Simulation summary

Q: What does r2SCAN give for trigonal CaRuNiO6 (calcium ruthenium nickel oxide) [P312]?
A: The crystal density is 4.585 g/cc, the average distance from each atom to its closest neighbor is 1.914 angstrom, the lattice constant a is 4.960 angstrom, the c lattice constant is 5.030 angstrom and the ⟨dNN⟩ (Ca site, 6-fold coordination) is 2.368 angstrom.

Task: estimate the HSE06 result for RbNa2CuO2 [Pnnm].
Answer: crystal density 3.476 g/cc, average distance from each atom to its closest neighbor 2.155 angstrom, lattice constant a 5.486 angstrom, b lattice parameter 9.744 angstrom, c lattice constant 4.056 angstrom and ⟨dNN⟩ (Cu site, 2-fold coordination) 1.798 angstrom

Task: estimate the r2SCAN result for monoclinic InGaSbAs [Pm].
Answer: crystal density 5.507 g/cc, average distance from each atom to its closest neighbor 2.580 angstrom, lattice constant a 7.517 angstrom, b lattice parameter 4.321 angstrom, c lattice constant 7.523 angstrom and β (conventional cell) 109.8 degrees

Task: estimate the r2SCAN result for rhombohedral RbTlBa2Br6 (rubidium thallium barium bromide) [R3].
Answer: crystal density 3.927 g/cc, average distance from each atom to its closest neighbor 3.240 angstrom, lattice constant a 8.449 angstrom, c lattice constant 21.42 angstrom and ⟨dNN⟩ (Rb site, 6-fold coordination) 3.469 angstrom

Task: estimate the r2SCAN result for monoclinic La6As2SbBiP2 [C2/m].
Answer: crystal density 6.077 g/cc, average distance from each atom to its closest neighbor 3.054 angstrom, lattice constant a 19.37 angstrom, b lattice parameter 4.466 angstrom, c lattice constant 8.934 angstrom and β (conventional cell) 103.3 degrees

Task: estimate the r2SCAN result for cubic K2LiGaF6 (potassium lithium gallium fluoride) [Fm-3m].
Answer: crystal density 3.597 g/cc, average distance from each atom to its closest neighbor 2.100 angstrom, lattice constant a 7.918 angstrom and ⟨dNN⟩ (Ga site, 6-fold coordination) 1.907 angstrom
As measured, K2LiGaF6 (Fm-3m) has a = 7.97 Å (powder X-ray diffraction).

Q: What does r2SCAN give for monoclinic Cu2CdSiO4 [C2/m]?
A: The crystal density is 5.934 g/cc, the average distance from each atom to its closest neighbor is 1.859 angstrom, the lattice constant a is 11.36 angstrom, the b lattice parameter is 2.877 angstrom, the c lattice constant is 5.723 angstrom and the β (conventional cell) is 96.94 degrees.

Q: What does r2SCAN give for KAlO2 [P63/mmc]?
A: The crystal density is 3.660 g/cc, the average distance from each atom to its closest neighbor is 2.125 angstrom, the lattice constant a is 2.933 angstrom, the c lattice constant is 11.95 angstrom and the ⟨dNN⟩ (Al site, 6-fold coordination) is 1.958 angstrom.

Task: estimate the HSE06 result for monoclinic Ba6Se3TeS2 [C2/m].
Answer: crystal density 4.750 g/cc, average distance from each atom to its closest neighbor 3.241 angstrom, lattice constant a 14.79 angstrom, b lattice parameter 6.660 angstrom, c lattice constant 9.369 angstrom and β (conventional cell) 108.4 degrees

Task: estimate the r2SCAN result for tetragonal MgRh2AgB (magnesium rhodium silver boride) [P4/mmm].
Answer: crystal density 8.136 g/cc, average distance from each atom to its closest neighbor 2.233 angstrom, lattice constant a 4.100 angstrom, c lattice constant 4.234 angstrom and ⟨dNN⟩ (Ag site, 2-fold coordination) 2.117 angstrom

Q: What does r²SCAN+D3(BJ) give for trigonal GaSnSe3 (gallium tin selenide) [P-31m]?
A: The crystal density is 5.462 g/cc, the average distance from each atom to its closest neighbor is 2.570 angstrom, the lattice constant a is 6.602 angstrom, the c lattice constant is 6.851 angstrom and the ⟨dNN⟩ (Ga site, 6-fold coordination) is 2.649 angstrom.

Q: What does r2SCAN give for hexagonal Ti-Ni compound Ti4Ni3 [P6/mmm]?
A: The crystal density is 6.428 g/cc, the average distance from each atom to its closest neighbor is 2.489 angstrom, the lattice constant a is 4.800 angstrom, the c lattice constant is 4.758 angstrom and the mean first-shell distance ⟨R⟩ for the Ti site is 2.822 angstrom.

Task: estimate the r2SCAN result for Mg2SiGeP3Bi [P1].
Answer: crystal density 3.922 g/cc, average distance from each atom to its closest neighbor 2.385 angstrom, lattice constant a 5.865 angstrom, b lattice parameter 6.034 angstrom, c lattice constant 6.764 angstrom and mean Si–neighbor distance (3 nearest neighbors) 2.268 angstrom

Q: What does PBEsol give for orthorhombic Sc2ZrS4 (scandium zirconium sulfide) [Cmmm]?
A: The crystal density is 3.859 g/cc, the average distance from each atom to its closest neighbor is 2.548 angstrom, the lattice constant a is 7.305 angstrom, the b lattice parameter is 10.13 angstrom, the c lattice constant is 3.598 angstrom and the ⟨dNN⟩ (Zr site, 6-fold coordination) is 2.587 angstrom.

Q: What does r2SCAN give for AgCuZnAl [F-43m]?
A: The crystal density is 7.682 g/cc, the average distance from each atom to its closest neighbor is 2.646 angstrom, the lattice constant a is 6.110 angstrom and the ⟨dNN⟩ (Ag site, 8-fold coordination) is 2.646 angstrom.

Q: What does r2SCAN give for monoclinic Cr-Co-Ni compound CrCo2Ni2 [C2/m] (remark: doubtful)?
A: The crystal density is 8.668 g/cc, the average distance from each atom to its closest neighbor is 2.465 angstrom, the lattice constant a is 7.778 angstrom, the b lattice parameter is 3.538 angstrom, the c lattice constant is 5.508 angstrom and the β (conventional cell) is 133.4 degrees.